aluminum antimonide (space group P6_3/mmc) was studied in PBEsol, where its volume equals 23.1 Å³ per atom. Measurements on AlSb (F-43m) find a volume of 28.86 Å³/atom (diffraction). ordered Sn0.5Ge0.25Si0.25O2 (space group Pm) (+3% (001) biaxial strain) was studied in PBEsol, where its volume equals 10.6 Å³ per atom.